Computed values

1:2 ordered perovskite Ba3CaNb2O9 by HSE06 → calculated band gap Eg 4.31 eV
In27AsP26 [No. 216] by HSE06 → calculated band gap Eg 1.39 eV
BiNbO4 [No. 88] by G0W0 with spin-orbit coupling → calculated band gap Eg 4.00 eV; vs observed: BiNbO4 (phase not stated): band gap 2.6 eV
Pd8SnSe15O40 [No. 1] by HSE06+D3 → calculated band gap Eg 2.56 eV
LaYO2(O2) [No. 8], start: r²SCAN by GW (G₀W₀@r2SCAN) → calculated band gap Eg 6.07 eV
V8GaC4 [C2/m] by r²SCAN → calculated band gap Eg 0.00 eV
NaInGe2O6 [C2/c] by HSE06 → calculated band gap Eg 4.37 eV
SnGe4O9 [No. 150] by HSE06 → calculated band gap Eg 4.42 eV
SrPdTl2 [Cmcm] by r²SCAN → calculated band gap Eg 0.00 eV
ZnAl2S4 [No. 82] by G0W0 with spin-orbit coupling → calculated band gap Eg 4.96 eV; vs observed: ZnAl2S4 (spinel, Fd-3m): band gap 3.42 eV
zircon-type LuPO4 [I41/amd] by r²SCAN → calculated band gap Eg 6.87 eV; vs observed: optical gap 8.6 eV (host exciton creation energy)
BaPr2PdO5 [No. 127] by GW (G₀W₀@r2SCAN) (remark: 4f levels left out) → calculated band gap Eg 4.22 eV
Mg6SeS5 [No. 12], start: r²SCAN by GW (G₀W₀@r2SCAN) → calculated band gap Eg 4.53 eV
CeCoGe [No. 129] by r²SCAN → calculated band gap Eg 0.00 eV
Li2SiO3 [Cmc21] by HSE06 → calculated band gap Eg 7.16 eV
GeSb4S7 [No. 164] by HSE06 → calculated band gap Eg 0.82 eV
K3Au3Ga [No. 12] by r²SCAN → calculated band gap Eg 0.00 eV
TbPdTl [No. 189] by BEEF-vdW (remark: 4f levels left out) → calculated band gap Eg 0.00 eV
YAl7N8 [Cm] by HSE06 → calculated band gap Eg 4.56 eV
AgZn2AlO4 [No. 121] by r2SCANh → calculated band gap Eg 1.63 eV
Hg3GeO4 [No. 1] by HSE06 → calculated band gap Eg 3.04 eV
PKU-5 (Al4B6O15) by DD-RSH-CAM → calculated band gap Eg 10.47 eV
Cd8Zn3IrTe12 [P1] by HSE06 → calculated band gap Eg 1.16 eV
Ag2HfSe2S [No. 36] by HSE06 → calculated band gap Eg 1.83 eV